Simulation summary

Task: estimate the r²SCAN+rVV10 result for rhombohedral MoRu<sub>4</sub>Co [R3] (-0.8% biaxial strain in the (0001) plane).
Answer: density of states within about 0.2 eV of the Fermi level 1.159 states/eV per atom, energy relative to the unstrained cell 3.286 meV/atom and mean in-plane stress, positive in tension -5.119 GPa

Task: estimate the PBEsol result for tetragonal Ni<sub>2</sub>PtCo [P4/mmm].
Answer: density of states within about 0.2 eV of the Fermi level 1.402 states/eV per atom, mean Fermi velocity 2.662 10⁵ m/s, spin polarisation near the Fermi level -70.29 %, shear modulus (Hill average) 114.2 GPa, Young's modulus (Hill average) 295.5 GPa and elastic constant C11 341.6 GPa

Q: What does r2SCAN give for monoclinic VRh [P2/m] (+2% biaxial strain in the (001) plane, other dimensions held)?
A: The density of states within about 0.2 eV of the Fermi level is 0.739 states/eV per atom, the energy relative to the unstrained cell is 18.42 meV/atom and the mean in-plane stress, positive in tension is 10.34 GPa.

Task: estimate the r²SCAN+rVV10 result for cubic triiron silicide [Fm-3m] (-3.6% uniaxial strain along [110], other dimensions held).
Answer: density of states within about 0.2 eV of the Fermi level 0.686 states/eV per atom, mean Fermi velocity 4.096 10⁵ m/s, spin polarisation near the Fermi level -32.45 %, largest spin moment on one atom 2.630 μB and uniaxial stress, positive in tension -13.37 GPa
In experiments on unstrained Fe3Si (Fm-3m), the ordered moment is 1.2 μB (for Fe).

Task: estimate the r²SCAN-L result for MnRhF6 [R-3] (on the lattice of CoRhF6).
Answer: density of states within about 0.2 eV of the Fermi level 0.622 states/eV per atom, spin polarisation near the Fermi level 100 % and largest spin moment on one atom 3.595 μB

Task: estimate the PBEsol result for tetragonal PbGeTe<sub>4</sub> [I422] (+1% biaxial strain in the (001) plane, other dimensions held).
Answer: density of states within about 0.2 eV of the Fermi level 0.213 states/eV per atom

Q: What does r²SCAN+rVV10+SOC give for rhombohedral Ga<sub>3</sub>Al<sub>2</sub>N<sub>3</sub>Sb<sub>2</sub> [R3m] (remark: doubtful)?
A: The density of states within about 0.2 eV of the Fermi level is 0.191 states/eV per atom.

Task: estimate the vdW-DF3-opt2 result for tetragonal CaZrPt<sub>2</sub>Sn [I-4m2].
Answer: density of states within about 0.2 eV of the Fermi level 0.608 states/eV per atom

Task: estimate the HSE12s result for orthorhombic PdGe<sub>2</sub> [Pnnm].
Answer: density of states within about 0.2 eV of the Fermi level 0.310 states/eV per atom

Task: estimate the TM result for cubic HfZrCu<sub>4</sub> [F-43m].
Answer: density of states within about 0.2 eV of the Fermi level 1.247 states/eV per atom

Task: estimate the r2SCAN result for La2Pt4ZnAg3 [C222] (+2% biaxial strain in the (100) plane).
Answer: density of states within about 0.2 eV of the Fermi level 0.326 states/eV per atom, energy relative to the unstrained cell 8.510 meV/atom and mean in-plane stress, positive in tension 3.223 GPa

Task: estimate the WC result for LaLiBi2 [P4/nmm] (remark: doubtful).
Answer: density of states within about 0.2 eV of the Fermi level 0.287 states/eV per atom